monoclinic Al6P3As2Sb in Pm, no. 6, lead-on-aluminum substitution (PbAl) (site 6 of 6), 1 in 12 by DD-RSH-CAM (remark: doubtful: a missing or small moment may come from starting with too little spin, or none) -> calculated largest gap near EF 0.249 eV, calculated occupied-unoccupied gap 0.000 eV, total magnetization of the cell 0.000 μ_B, largest on-site spin moment 0.000 μ_B
Mg2CrCo3S8 in R-3m, neutral S-on-Mg antisite, 28-atom cell by HSE06 (remark: not the ground state; doubtful: the moment doesn't fit the electron count, so bands are partly filled on this k-mesh) -> calculated largest gap near EF 0.797 eV, calculated occupied-unoccupied gap 0.000 eV, total magnetization of the cell 6.5 μ_B, largest on-site spin moment 2.984 μ_B
α-calcium difluoride, niobium-on-calcium substitution (NbCa), 5% Nb by r2SCAN (remark: doubtful: the cells may differ in a second way, such as a distortion that only some of them made, so their differences needn't come from the stated change) -> calculated largest gap near EF 5.634 eV, calculated occupied-unoccupied gap 0.591 eV [measured: undoped CaF2 (Fm-3m): band gap = 12.0 eV]
hexagonal LaF3 (lanthanum(III) fluoride) in P63/m, no. 176, zirconium-on-lanthanum substitution (ZrLa), 1 in 12 by HSE06 -> calculated largest gap near EF 7.252 eV, calculated occupied-unoccupied gap 1.934 eV, total magnetization of the cell 1 μ_B, largest on-site spin moment 0.649 μ_B [measured: undoped LaF3 (P-3c1): band gap = 10.0 eV (approximate)]